Formula; Space group; Case; Theory; Computed band gap [eV]; lab value
Ga2 S1 Se2; Cc; -; G0W0 with spin-orbit coupling; 3.02; -
Bi1 Gd1 O3; P63/mmc; -; HSE06; 3.04; Bi1 Gd1 O3 (fluorite-type cubic, Fm-3m): band gap 2.25 eV (powder, UV-Vis diffuse reflectance)
Cs4SnTe4; I-42m; -; HSE06; 2.56; -
SrCuZnF7; Pnma; -; r2SCAN; 1.76; -
Al2 Fe1 Ni1; P4/mmm; -; r2SCAN; 0.00; -
Ge3 Mo1 N3; P-1; ISPIN = 1; r2SCAN; 0.00; -
Na2 Si1; Fd-3m; -; r2SCAN; 0.00; -
TiSbO2; C2/c; no spin; r2SCAN+U+rVV10; 0.00; -
N5 Si1 W3; P312; -; r2SCAN; 0.00; -
In2 Se4 Te1; I4/m; -; r2SCAN+rVV10; 1.62; -
NiScO2; C2/m; -; HSE06; 2.30; -
Bi1 O4 Ru1; P1; -; HSE06; 1.66; -
Cu2 Fe1 Ga1 Te4; I-42m; -; HSE06; 0.00; -
Bi3 La1 O6; P6/m; -; r2SCAN+rVV10; 1.86; -
Mn3Ir2Al; Fd-3m; -; r2SCAN; 0.00; -
Ir3 O20 Ru2 Si2 Ti3; Cmmm; -; r2SCAN+U; 0.00; -